Computed values

In experiments on C16F8I2 (P21/c), the volume is 15.33 Å³/atom (123 K, diffraction).
Task: estimate the r2SCAN+D3(BJ)-ATM result for C16F8I2 (P21/c, no. 14).
Answer: average volume per atom 15.1 A^3/atom

Q: What does PBEsol give for AuCo5Sn6 (P-3m1, no. 164)?
A: The average volume per atom is 17.4 A^3/atom.

Q: What does PBEsol give for YLuSi2O7 (C2)?
A: The average volume per atom is 12.8 A^3/atom.

Task: estimate the PET-OMat-S (machine-learned potential) result for TiNbCo4 (P4122).
Answer: average volume per atom 12.4 A^3/atom